Crystal & Symmetry & System & observed & Method & Atomic volume [Å³ per atom] \\
\hline
ordered LiI$_{0.75}$Cl$_{0.25}$ & Pm-3m, No. 221 & - & - & PET-MAD-S 1.6+D3(BJ) (machine-learned potential) & 23.8 \\
CuRbTe & P4/nmm, No. 129 & +0.5% (001) biaxial strain & - & PET-OMAD-S (machine-learned potential) & 28.4 \\
ZrSi$_{3}$O$_{8}$ & P3, No. 143 & under uniaxial strain of +1.6% in the [0001] direction & - & rigid-ion Morse (force field) & 19.0 \\
TaYO$_{4}$ & P-4m2, No. 115 & P = 3 GPa & TaYO4 (P2/c) at ambient pressure: volume = 12.22 Å³/atom (diffraction) & PBEsol & 11.1 \\
B2 TiCo & Pm-3m, No. 221 & - & - & PBE & 13.3 \\
ordered W$_{0.375}$Mo$_{0.625}$N & P-6m2, No. 187 & P = 2 GPa & - & PBEsol & 9.8 \\
B$_{2}$NP & P3m1, No. 156 & under uniaxial strain of +2% in the [0001] direction & - & r²SCAN & 8.9 \\
InAl$_{2}$GaO$_{6}$ & Cm, No. 8 & - & - & PBE & 10.9 \\
AlGa$_{2}$ScO$_{6}$ & R3, No. 146 & +1.5% (0001) biaxial strain & - & PBE & 10.4 \\
Ni$_{3}$Co$_{3}$Fe$_{2}$ & P-4m2, No. 115 & +1% (001) biaxial strain & - & MEAM (force field) & 11.4 \\
hexagonal WSi$_{2}$ & - & - & WSi2 (I4/mmm): volume = 13.48 Å³/atom (diffraction) & SevenNet-0 (machine-learned potential) & 13.7 \\
V$_{2}$MnCuS$_{7}$ & C2, No. 5 & - & - & PBEsol & 19.4 \\